Simulation summary

* vanadium tin oxide (V6Sn2O) (#225): PET-OMat-S (machine-learned potential) (remark: doubtful: the cell is unstable against strain in DFT) shear modulus (Hill average) 49.05 GPa, Young's modulus (Hill average) 126.6 GPa, elastic constant C11 138.5 GPa, elastic constant C12 82.18 GPa, elastic constant C44 71.15 GPa, Poisson's ratio (Hill average) 0.291
* CaLuGaSi (Amm2), on the lattice of CaLaGaSi: DFT-PBEsol electron-phonon coupling constant λ 0.517, electrons' mean free path at 300 K 3.090 nm
* ZnSi (P21/m): DFT (LDA) (remark: doubtful) mean Fermi velocity 7.734 10⁵ m/s
* 1T-TiS2 (P-3m1), +2% uniaxial strain along [11-20]: HSE06+D3(BJ) (remark: without LO-TO splitting) highest zone-center phonon 407 cm⁻¹
* BaLaZn3In (P3m1): DFT-r2SCAN (remark: without LO-TO splitting) highest zone-center phonon 166 cm⁻¹
* β-NNbO: DFT-HSE06 calculated smallest direct gap 2.934 eV; vs experimental value: NNbO (P21/c): optical gap = 2.1 eV (at an unstated temperature, on a film)
* Al6As5P (#115), pressure: 4 GPa: M06-2X calculated smallest direct gap 4.104 eV
* indium selenide (InSe) (#12), -1.5% axial strain in the [001] direction: HSE06+D3 calculated band gap 1.88 eV; vs experimental value: unstrained InSe (phase not stated): band gap = 1.26 eV (direct)
* LuScNb2O8 (I-4m2), on the lattice of LuScV2O8: DFT-HSE06 (remark: without LO-TO splitting) highest zone-center phonon 1039 cm⁻¹
* T′-CuLa2O4: CHGNet 0.3.0 (machine-learned potential) (remark: without LO-TO splitting) highest zone-center phonon 449 cm⁻¹; vs experimental value: CuLa2O4 (Cmce): highest zone-centre phonon = 684 cm⁻¹ (10 K, infrared reflectance with Kramers-Kronig analysis)
* tin molybdenum sulfide (SnMoS4) (#8): rVV10 (remark: without LO-TO splitting) highest zone-center phonon 358 cm⁻¹
* SrAu2Al2 (I4/mmm): WC density of states within about 0.2 eV of the Fermi level 0.501 states/eV per atom
* ordered ZnSe0.5Te0.5 (#156): GAM hole mass (harmonic mean over directions) 0.239 m_e, shear modulus (Hill average) 22.26 GPa, Young's modulus (Hill average) 56.22 GPa, elastic constant C11 70.57 GPa, elastic constant C12 27.35 GPa
* intermetallic Ba10SrLa (#139): MACE-MPA-0 (machine-learned potential) formation energy 0.05 eV per atom
* lanthanum indium copper oxide (LaInCu2O4) (#10): DFT-HSE06 (remark: doubtful: it includes the strain energy of another functional's geometry) energy of mixing from LaCuO2 and InCuO2 in the R-3m structure 68.96 meV/atom
* NbVNi4 (Cmmm): RPA@r²SCAN (remark: doubtful: the cell and its end members may not have kept one structure) energy of mixing from NbNi2 and VNi2 in the I4/mmm structure 0.178 meV/atom